First-principles data

1. GeZr2SiO8 (Cmm2): GGA-PBE calculated minimum direct band gap 2.467 eV
2. BaSr<sub>2</sub>Zn<sub>3</sub>O<sub>6</sub> (C2): HSE calculated minimum direct band gap 4.036 eV
3. K<sub>2</sub>BiSbO<sub>6</sub> (R3): AM05 calculated minimum direct band gap 1.639 eV
4. Al2AsSb (F-43m), -1.5% biaxial strain in the (001) plane: HSE06@PBE calculated minimum direct band gap 1.131 eV
5. ZnHgSSe (R3m), uniaxially strained by +2% along [11-20]: HSE06@PBE calculated minimum direct band gap 1.163 eV
6. BiSbSeTe<sub>2</sub> (C2/m), +3% (100) biaxial strain, out-of-plane dimension fixed: HSE (remark: doubtful: the gap is so narrow that the bands may be crossed or inverted) calculated minimum direct band gap 0.103 eV
7. Mg2ZnCl6 (C2/m), +1% biaxial strain in the (001) plane: HSE06@PBE calculated minimum direct band gap 6.045 eV
8. hafnium titanate (P2<sub>1</sub>), uniaxially strained by +2% along [001]: GGA-PBE calculated minimum direct band gap 2.647 eV
9. TiPtSi (F-43m), using the TiNiSi cell parameters: HSE calculated minimum direct band gap 2.774 eV
10. Y2ScAlO6 (P4/mmm): GGA-PBE calculated minimum direct band gap 2.429 eV
11. CdZnO<sub>2</sub> (P3m1), biaxially strained by -1.5% in the (0001) plane: PBEsol0 calculated minimum direct band gap 2.037 eV
12. WMoTe4 (P-3m1), +0.8% biaxial strain in the (0001) plane: HSE06@PBE calculated minimum direct band gap 1.381 eV
13. paraelectric lithium tantalate, uniaxially strained by -2.25% along [1-100]: GGA-PBE calculated minimum direct band gap 3.446 eV; vs experiment: unstrained LiTaO3 (R3c): smallest direct gap = 4.9 eV (298 K)
14. In<sub>3</sub>GaP<sub>4</sub> (Cm): GGA-PBEsol calculated minimum direct band gap 0.648 eV; vs experiment: In0.75Ga0.25P (P63mc): band gap = 1.6 eV (nanostructure, 10 K, photoluminescence assigned to band-to-band emission)
15. Al<sub>8</sub>AsP<sub>3</sub>Sb<sub>4</sub> (R3m), uniaxially strained by +2% along [11-20]: HSE06@PBE calculated minimum direct band gap 0.889 eV
16. MgCd<sub>2</sub>SSe<sub>2</sub> (P-3m1): DFT-LDA calculated minimum direct band gap 0.975 eV
17. BaPb<sub>3</sub>Al<sub>2</sub>Nb<sub>2</sub>O<sub>12</sub> (I4mm): GGA-PBEsol calculated minimum direct band gap 1.074 eV
18. Si2GeO6 (C2): GW (G₀W₀@PBE) calculated minimum direct band gap 7.994 eV
19. wurtzite aluminum arsenide (P6<sub>3</sub>mc), biaxially strained by +2% in the (0001) plane: GW (G₀W₀@PBE) calculated minimum direct band gap 2.018 eV; vs experiment: unstrained AlAs (zincblende, F-43m): smallest direct gap = 2.95 eV (300 K)
20. RbCs<sub>4</sub>Cl<sub>3</sub>Br<sub>2</sub> (P4/mmm): GGA-PBEsol calculated minimum direct band gap 4.579 eV
21. ScTaO4 (P-4m2), at 9 GPa: GGA-PBE calculated minimum direct band gap 3.106 eV
22. potassium hexabromoselenate (Fm-3m): PBE0 calculated minimum direct band gap 3.437 eV
23. silicon dioxide (I4<sub>1</sub>/amd), uniaxially strained by -2.4% along [100]: LDA (VWN) calculated minimum direct band gap 6.506 eV; vs experiment: unstrained SiO2 (P42/mnm): optical gap = 8.75 eV (single crystal, 290 K, optical absorption threshold)
24. GeSi2N4 (P21/m), +1% uniaxial strain along [010]: GFN1-xTB (tight binding) calculated minimum direct band gap 3.879 eV
25. WMoSe<sub>4</sub> (Pmma), biaxially strained by +1% in the (100) plane: HSE06@PBE calculated minimum direct band gap 1.571 eV; vs experiment: unstrained WMoSe4 (alloy, P63/mmc): smallest direct gap = 1.56 eV (optical absorption at room temperature)
26. CaZn<sub>3</sub>O<sub>4</sub> (Amm2): GGA-PBE calculated minimum direct band gap 1.236 eV
27. WCr<sub>3</sub>O<sub>12</sub> (Pm), biaxially strained by +3.6% in the (001) plane: rev-vdW-DF2 calculated minimum direct band gap 1.184 eV
28. 1T-hafnium diselenide, +1.6% (0001) biaxial strain, out-of-plane dimension fixed: LDA (VWN) calculated minimum direct band gap 1.179 eV; vs experiment: unstrained HfSe2 (1T, P-3m1): smallest direct gap = 2.02 eV (reflectivity)
29. disilicon dinitride oxide (Cmc2<sub>1</sub>), uniaxially strained by -2% along [100]: GW (G₀W₀@PBE) calculated minimum direct band gap 7.103 eV
30. Y<sub>2</sub>ScInN<sub>4</sub> (R3m): LAK calculated minimum direct band gap 2.086 eV
31. KCu2NbSe4 (Ama2): HSE calculated minimum direct band gap 2.341 eV
32. Zr<sub>3</sub>Se<sub>2</sub>S<sub>4</sub> (P-1), biaxially strained by -0.5% in the (001) plane: TASK calculated minimum direct band gap 1.850 eV